Relaxed structures from a DFT study of Ni on Zr's site in ZrO2 (P21/c)

They can include metastable forms and reference structures, such as a clean host or a free molecule. Learned potentials proposed many of the starting structures, and made any amorphous part.

A periodic cell (NiO48Zr23, charge -1, net moment 1 μB), relaxed in HSE06 with forces of up to 0.15 eV/Å left:
72
Lattice="6.0144 -5.2253 -5.2696 6.0144 5.2253 -5.2696 3.4302 0 10.5104" pbc="T T T"
O 8.569 0.939 -7.113
Zr 10.278 -0.238 -6.799
Zr 7.364 2.425 -6.364
Zr 7.361 -2.876 -6.347
O 9.057 -1.7 -6.048
O 10.939 1.288 -5.439
O 11.385 -1.273 -5.126
O 6.238 -1.205 -5.137
O 6.254 4.127 -5.039
O 8.065 -3.503 -4.483
O 8.123 1.731 -4.471
Zr 9.742 -2.437 -4.174
Zr 4.739 2.912 -4.15
Zr 9.819 2.856 -4.175
Zr 12.069 0.205 -3.757
Zr 6.928 0.24 -3.742
O 8.634 -0.881 -3.424
O 5.476 -3.99 -2.845
O 5.372 1.325 -2.77
O 10.503 1.346 -2.791
O 5.823 -1.385 -2.517
O 10.969 -1.337 -2.494
O 5.798 3.827 -2.445
O 7.699 -4.374 -1.897
O 2.572 0.898 -1.864
O 12.833 0.92 -1.89
O 7.693 0.893 -1.833
Zr 4.26 -0.234 -1.551
Zr 9.409 -0.224 -1.539
Zr 14.585 -0.159 -1.516
Zr 6.499 -2.857 -1.153
Zr 6.494 2.384 -1.092
O 3.063 -1.707 -0.781
O 8.218 -1.747 -0.825
O 8.208 3.519 -0.781
O 4.935 1.261 -0.135
O 10.092 1.269 -0.143
O 5.4 -1.276 0.11
O 10.531 -1.268 0.126
O 7.285 -3.561 0.722
O 7.276 1.707 0.792
O 12.431 1.694 0.759
Zr 8.978 -2.405 1.084
Zr 8.969 2.858 1.11
Zr 6.071 0.229 1.51
Zr 11.214 0.228 1.525
O 7.764 -0.925 1.83
Ni 1.013 0.099 1.833
O 2.606 -0.888 1.863
O 12.906 -0.909 1.851
O 7.767 4.32 1.85
O 9.697 -3.905 2.415
O 4.512 1.33 2.488
O 9.657 1.35 2.486
O 4.944 -1.342 2.747
O 10.091 -1.342 2.752
O 10.107 3.89 2.773
O 6.853 0.928 3.388
Zr 3.422 -0.238 3.729
Zr 8.546 -0.218 3.726
Zr 5.668 2.406 4.146
Zr 5.648 -2.84 4.158
O 7.294 -1.645 4.476
O 7.371 3.558 4.482
O 9.066 -3.749 4.908
O 4.099 1.275 5.088
O 9.233 1.336 5.11
O 4.525 -1.272 5.393
O 6.439 1.725 6.022
Zr 8.175 -2.45 6.313
Zr 5.264 0.232 6.753
O 6.929 -0.933 7.096

A periodic cell (NiO48Zr23, charge +2), relaxed in DD-RSH-CAM with forces of up to 0.30 eV/Å left:
72
Lattice="6.0144 -5.2253 -5.2696 6.0144 5.2253 -5.2696 3.4302 0 10.5104" pbc="T T T"
O 8.595 0.927 -7.148
Zr 10.267 -0.202 -6.787
Zr 7.405 2.375 -6.386
O 9.075 -1.755 -5.922
O 10.953 1.321 -5.447
O 6.247 -1.223 -5.161
O 11.432 -1.212 -5.115
O 6.128 4.155 -4.918
O 7.177 -3.93 -4.641
O 8.166 1.663 -4.525
Zr 9.789 2.871 -4.187
Zr 10.027 -2.284 -4.122
Zr 6.959 0.218 -3.763
Zr 12.144 0.288 -3.741
O 8.638 -0.992 -3.395
O 5.351 -4.088 -2.869
O 5.416 1.337 -2.765
O 10.577 1.367 -2.793
O 5.774 -1.397 -2.522
O 11.015 -1.304 -2.51
O 5.905 3.905 -2.431
O 7.603 -4.36 -2.042
O 7.752 0.909 -1.896
O 2.591 0.984 -1.878
O 12.949 0.997 -1.903
Zr 4.237 -0.203 -1.532
Zr 9.422 -0.225 -1.541
Zr 14.552 -0.248 -1.529
Zr 6.489 -2.836 -1.157
Zr 6.571 2.344 -1.102
O 3.032 -1.674 -0.762
O 8.185 -1.704 -0.808
O 8.203 3.545 -0.751
O 10.133 1.273 -0.161
O 4.938 1.31 -0.128
O 5.365 -1.254 0.115
O 10.522 -1.273 0.1
O 7.326 -3.577 0.653
O 7.3 1.673 0.749
O 12.491 1.655 0.71
Zr 8.955 -2.38 1.049
Zr 8.983 2.842 1.109
Zr 6.066 0.215 1.507
Zr 11.247 0.228 1.481
O 2.448 -0.9 1.847
O 7.733 -0.95 1.866
Ni 0.783 -0.044 1.855
O 7.776 4.296 1.902
O 12.871 -1.02 1.953
O 9.695 -3.849 2.44
O 9.703 1.341 2.459
O 4.493 1.379 2.464
O 4.844 -1.302 2.738
O 10.095 -1.292 2.706
O 10.091 3.893 2.824
O 6.843 0.929 3.364
Zr 3.337 -0.215 3.704
Zr 8.525 -0.186 3.717
Zr 10.849 -2.712 3.956
Zr 5.641 -2.814 4.15
Zr 5.652 2.377 4.159
O 7.335 -1.663 4.513
O 7.348 3.54 4.51
O 9.403 -3.802 5.081
O 4.072 1.262 5.074
O 9.251 1.338 5.097
O 4.522 -1.282 5.412
O 6.417 1.673 5.991
Zr 8.105 -2.357 6.353
Zr 8.112 2.844 6.377
Zr 5.211 0.229 6.76
O 6.888 -0.929 7.135

A periodic cell (NiO48Zr23, charge +2, net moment 4 μB), relaxed in DD-RSH-CAM with forces of up to 0.15 eV/Å left:
72
Lattice="6.0144 -5.2253 -5.2696 6.0144 5.2253 -5.2696 3.4302 0 10.5104" pbc="T T T"
O 8.56 0.929 -7.117
Zr 10.237 -0.206 -6.793
Zr 7.393 2.402 -6.359
O 9.062 -1.755 -5.911
O 10.97 1.307 -5.415
O 6.236 -1.207 -5.159
O 11.431 -1.222 -5.11
O 6.123 4.117 -5.015
O 7.084 -3.836 -4.729
O 8.193 1.671 -4.499
Zr 9.929 2.742 -4.226
Zr 10.025 -2.285 -4.123
Zr 6.96 0.216 -3.761
Zr 12.181 0.255 -3.733
O 8.642 -0.995 -3.392
O 5.296 -3.99 -2.78
O 5.413 1.314 -2.775
O 10.608 1.329 -2.782
O 5.806 -1.371 -2.52
O 11.018 -1.324 -2.51
O 5.789 3.845 -2.431
O 7.719 -4.291 -2.039
O 7.747 0.906 -1.887
O 2.597 0.982 -1.87
O 12.961 0.979 -1.892
Zr 4.255 -0.206 -1.533
Zr 9.421 -0.227 -1.537
Zr 6.533 -2.853 -1.187
Zr 6.538 2.338 -1.119
O 8.2 -1.696 -0.8
O 8.202 3.552 -0.837
O 3.04 -1.645 -0.7
O 10.125 1.285 -0.168
O 4.93 1.298 -0.123
O 5.401 -1.266 0.109
O 10.527 -1.266 0.107
O 7.329 -3.572 0.667
O 7.293 1.691 0.739
O 12.473 1.675 0.728
Zr 8.958 -2.37 1.061
Zr 8.992 2.822 1.084
Zr 6.083 0.214 1.504
Zr 11.233 0.241 1.488
Ni 0.709 -0.007 1.843
O 2.419 -1.015 1.859
O 12.85 -0.993 1.933
O 7.73 -0.948 1.872
O 7.798 4.28 1.878
O 9.709 -3.852 2.426
O 4.476 1.348 2.454
O 9.683 1.356 2.456
O 4.842 -1.319 2.722
O 10.081 -1.283 2.71
O 10.114 3.891 2.8
O 6.832 0.925 3.364
Zr 8.527 -0.186 3.728
Zr 8.556 4.956 3.741
Zr 3.4 -0.171 3.772
Zr 10.834 -2.722 3.956
Zr 5.667 -2.821 4.158
Zr 5.663 2.388 4.16
O 7.32 -1.644 4.523
O 7.323 3.538 4.498
O 9.294 -3.763 5.019
O 4.093 1.275 5.095
O 9.261 1.344 5.103
O 4.516 -1.265 5.402
O 6.43 1.67 5.997
Zr 8.118 -2.356 6.381
Zr 8.106 2.848 6.368
Zr 5.227 0.228 6.78
O 6.89 -0.942 7.159

A periodic cell (NiO48Zr23, charge +1, net moment 1 μB), relaxed in DD-RSH-CAM with forces of up to 0.28 eV/Å left:
72
Lattice="6.0144 -5.2253 -5.2696 6.0144 5.2253 -5.2696 3.4302 0 10.5104" pbc="T T T"
O 8.538 0.886 -7.099
Zr 10.268 -0.183 -6.809
Zr 7.358 2.414 -6.353
O 9.065 -1.782 -5.932
O 10.94 1.277 -5.361
O 6.251 -1.231 -5.154
O 6.175 3.953 -5.16
O 11.433 -1.23 -5.108
O 7.062 -3.8 -4.764
O 8.13 1.705 -4.481
Zr 9.808 2.848 -4.152
Zr 4.716 -2.368 -4.11
Zr 10.022 -2.285 -4.139
Zr 6.945 0.216 -3.763
Zr 12.127 0.281 -3.722
O 8.644 -0.98 -3.411
O 5.398 1.311 -2.781
O 5.329 -3.901 -2.652
O 10.558 1.344 -2.743
O 5.799 -1.325 -2.511
O 11.006 -1.31 -2.512
O 5.77 3.816 -2.441
O 7.804 -4.138 -1.981
O 7.733 0.9 -1.868
O 2.567 0.958 -1.875
O 12.943 0.95 -1.874
Zr 4.221 -0.193 -1.538
Zr 9.412 -0.223 -1.54
Zr 6.389 -2.771 -1.095
Zr 6.527 2.363 -1.132
O 8.195 -1.755 -0.841
O 3.054 -1.701 -0.773
O 8.185 3.578 -0.782
O 4.929 1.307 -0.134
O 10.124 1.272 -0.136
O 5.378 -1.256 0.111
O 10.507 -1.274 0.097
O 7.274 -3.523 0.725
O 7.279 1.705 0.752
O 12.483 1.68 0.768
Zr 8.95 -2.387 1.046
Zr 8.98 2.831 1.079
Zr 6.09 0.222 1.51
Zr 11.226 0.24 1.513
Ni 0.873 -0.115 1.726
O 7.763 -0.91 1.825
O 12.874 -0.96 1.895
O 2.663 -0.929 1.901
O 7.775 4.289 1.872
O 9.7 -3.855 2.413
O 4.5 1.371 2.464
O 9.665 1.366 2.479
O 10.078 -1.287 2.706
O 10.116 3.894 2.732
O 5.005 -1.336 2.765
O 6.83 0.918 3.38
Zr 3.473 -0.293 3.709
Zr 8.527 -0.196 3.73
Zr 8.553 4.925 3.706
Zr 10.822 -2.731 3.959
Zr 5.695 -2.843 4.178
Zr 5.643 2.387 4.163
O 7.354 -1.678 4.512
O 7.3 3.545 4.489
O 9.248 -3.796 5.027
O 4.088 1.244 5.082
O 9.227 1.288 5.107
O 4.534 -1.293 5.375
O 6.413 1.693 6.008
Zr 8.12 2.846 6.355
Zr 5.217 0.222 6.751
O 6.906 -0.914 7.119

A periodic cell (NiO48Zr23), relaxed in DD-RSH-CAM with forces of up to 0.14 eV/Å left:
72
Lattice="6.0144 -5.2253 -5.2696 6.0144 5.2253 -5.2696 3.4302 0 10.5104" pbc="T T T"
O 8.6 0.926 -7.123
Zr 10.263 -0.251 -6.778
Zr 7.317 -2.891 -6.362
Zr 7.388 2.41 -6.385
O 9.026 -1.755 -5.98
O 10.951 1.283 -5.463
O 11.349 -1.294 -5.141
O 6.219 -1.198 -5.126
O 6.245 4.187 -5.024
O 8.138 1.711 -4.497
O 7.959 -3.681 -4.381
Zr 9.802 2.855 -4.173
Zr 9.741 -2.458 -4.14
Zr 12.08 0.207 -3.77
Zr 6.929 0.251 -3.738
O 8.597 -0.934 -3.404
O 5.526 -3.976 -2.887
O 10.511 1.331 -2.818
O 5.403 1.416 -2.761
O 5.792 -1.356 -2.501
O 10.937 -1.361 -2.512
O 5.968 3.995 -2.489
O 7.684 -4.383 -1.912
O 2.56 0.911 -1.863
O 7.713 0.911 -1.862
O 12.834 0.934 -1.928
Zr 4.238 -0.221 -1.535
Zr 9.408 -0.228 -1.544
Zr 14.573 -0.154 -1.528
Zr 6.491 -2.828 -1.148
Zr 6.532 2.394 -1.087
O 3.056 -1.696 -0.762
O 8.205 -1.731 -0.806
O 8.216 3.53 -0.754
O 10.114 1.265 -0.161
O 4.947 1.26 -0.134
O 5.383 -1.288 0.127
O 10.525 -1.271 0.132
O 7.293 -3.577 0.69
O 12.443 1.672 0.742
O 7.294 1.684 0.751
Zr 8.971 -2.404 1.08
Zr 8.977 2.854 1.118
Zr 6.077 0.226 1.501
Zr 11.235 0.215 1.513
O 2.553 -0.874 1.882
O 7.753 -0.943 1.852
O 12.934 -0.948 1.913
Ni 1.015 0.127 1.858
O 7.749 4.297 1.863
O 9.707 -3.907 2.404
O 4.515 1.313 2.482
O 9.7 1.328 2.468
O 4.902 -1.352 2.752
O 10.081 -1.358 2.764
O 10.085 3.877 2.788
O 6.87 0.951 3.354
Zr 3.428 -0.24 3.745
Zr 8.539 -0.219 3.724
Zr 5.68 2.401 4.149
Zr 5.649 -2.847 4.151
O 7.276 -1.626 4.497
O 7.361 3.584 4.505
O 9.04 -3.72 4.87
O 4.118 1.275 5.076
O 9.253 1.353 5.096
O 4.516 -1.269 5.407
O 6.462 1.717 5.998
Zr 8.16 -2.429 6.304
Zr 8.191 2.937 6.332
Zr 5.278 0.241 6.75
O 6.92 -0.93 7.119

A periodic cell (NiO48Zr23, net moment 4 μB), relaxed in DD-RSH-CAM with forces of up to 0.18 eV/Å left:
72
Lattice="6.0144 -5.2253 -5.2696 6.0144 5.2253 -5.2696 3.4302 0 10.5104" pbc="T T T"
O 8.572 0.936 -7.132
Zr 10.251 -0.225 -6.801
Zr 7.368 2.414 -6.365
O 9.046 -1.723 -5.989
O 10.969 1.276 -5.443
O 11.395 -1.264 -5.12
O 6.257 -1.244 -5.138
O 6.222 4.073 -5.058
O 8.144 1.681 -4.5
O 8.057 -3.697 -4.446
Zr 9.916 -2.348 -4.155
Zr 9.813 2.854 -4.167
Zr 6.935 0.225 -3.752
Zr 12.112 0.253 -3.749
O 8.603 -0.994 -3.401
O 5.433 -3.971 -2.835
O 5.398 1.334 -2.775
O 10.523 1.342 -2.8
O 5.804 -1.377 -2.511
O 10.97 -1.333 -2.516
O 5.822 3.871 -2.465
O 7.71 -4.334 -1.888
O 7.723 0.903 -1.876
O 12.857 0.946 -1.897
O 2.548 0.92 -1.811
Zr 4.246 -0.236 -1.538
Zr 9.41 -0.225 -1.539
Zr 14.581 -0.174 -1.511
Zr 6.503 -2.862 -1.154
Zr 6.525 2.37 -1.112
O 3.048 -1.698 -0.763
O 8.199 -1.701 -0.796
O 8.199 3.529 -0.767
O 10.109 1.278 -0.16
O 4.933 1.281 -0.139
O 5.374 -1.266 0.122
O 10.528 -1.257 0.113
O 7.289 -3.529 0.731
O 12.443 1.69 0.741
O 7.276 1.696 0.759
Zr 8.966 -2.38 1.059
Zr 8.963 2.86 1.109
Zr 6.073 0.219 1.509
Zr 11.226 0.244 1.504
Ni 0.93 0.027 1.807
O 2.584 -0.939 1.883
O 7.761 -0.915 1.85
O 12.893 -0.938 1.88
O 7.768 4.321 1.867
O 9.71 -3.875 2.406
O 4.526 1.353 2.472
O 9.676 1.353 2.471
O 10.079 -1.328 2.735
O 4.939 -1.33 2.761
O 10.093 3.896 2.784
O 6.859 0.945 3.375
Zr 3.394 -0.221 3.729
Zr 8.523 -0.203 3.727
Zr 5.649 -2.824 4.149
Zr 10.737 -2.809 4.052
Zr 5.671 2.399 4.16
O 7.301 -1.637 4.499
O 7.345 3.571 4.502
O 9.134 -3.76 4.92
O 4.109 1.282 5.084
O 9.241 1.312 5.103
O 4.507 -1.262 5.408
O 6.438 1.703 6.021
Zr 8.155 -2.44 6.324
Zr 8.146 2.89 6.354
Zr 5.252 0.221 6.764
O 6.917 -0.924 7.125

A periodic cell (NiO48Zr23, charge -1, net moment 1 μB), relaxed in DD-RSH-CAM with forces of up to 0.26 eV/Å left:
72
Lattice="6.0144 -5.2253 -5.2696 6.0144 5.2253 -5.2696 3.4302 0 10.5104" pbc="T T T"
O 8.558 0.922 -7.117
Zr 10.275 -0.214 -6.811
Zr 7.349 2.429 -6.368
Zr 7.347 -2.867 -6.326
O 9.056 -1.702 -6.034
O 10.942 1.276 -5.402
O 6.217 3.985 -5.175
O 11.381 -1.271 -5.136
O 6.237 -1.24 -5.117
O 8.114 1.731 -4.489
O 8.079 -3.516 -4.446
Zr 9.748 -2.425 -4.174
Zr 9.799 2.847 -4.154
Zr 12.067 0.198 -3.764
Zr 6.919 0.247 -3.744
O 8.621 -0.885 -3.413
O 10.521 1.337 -2.785
O 5.376 1.359 -2.784
O 5.422 -3.859 -2.732
O 5.808 -1.296 -2.502
O 10.938 -1.346 -2.498
O 5.796 3.867 -2.477
O 2.554 0.917 -1.866
O 7.708 0.939 -1.866
O 12.865 0.934 -1.932
O 7.752 -4.295 -1.743
Zr 4.226 -0.206 -1.547
Zr 9.388 -0.221 -1.54
Zr 14.586 -0.192 -1.537
Zr 6.399 -2.762 -1.114
Zr 6.494 2.406 -1.116
O 3.057 -1.699 -0.773
O 8.17 -1.688 -0.793
O 8.209 3.548 -0.765
O 4.954 1.268 -0.152
O 10.115 1.259 -0.149
O 5.383 -1.281 0.126
O 10.509 -1.284 0.133
O 7.312 -3.611 0.647
O 7.29 1.694 0.758
O 12.442 1.683 0.755
Zr 8.976 -2.403 1.07
Zr 8.971 2.849 1.098
Zr 6.093 0.236 1.507
Zr 11.22 0.223 1.529
Ni 0.979 0.089 1.701
O 7.761 -0.949 1.843
O 2.684 -0.929 1.926
O 12.911 -0.905 1.851
O 7.751 4.288 1.859
O 9.69 -3.901 2.417
O 4.531 1.318 2.478
O 9.664 1.347 2.476
O 10.106 3.892 2.729
O 5.02 -1.363 2.77
O 10.085 -1.348 2.765
O 6.866 0.932 3.369
Zr 3.51 -0.295 3.726
Zr 8.545 -0.234 3.732
Zr 5.666 2.403 4.142
Zr 5.682 -2.865 4.16
O 7.317 -1.662 4.494
O 7.309 3.579 4.483
O 9.096 -3.806 4.952
O 4.125 1.258 5.09
O 9.236 1.288 5.098
O 4.534 -1.283 5.384
O 6.444 1.714 6.008
Zr 8.167 -2.447 6.348
Zr 8.149 2.906 6.335
Zr 5.255 0.235 6.756
O 6.918 -0.921 7.106
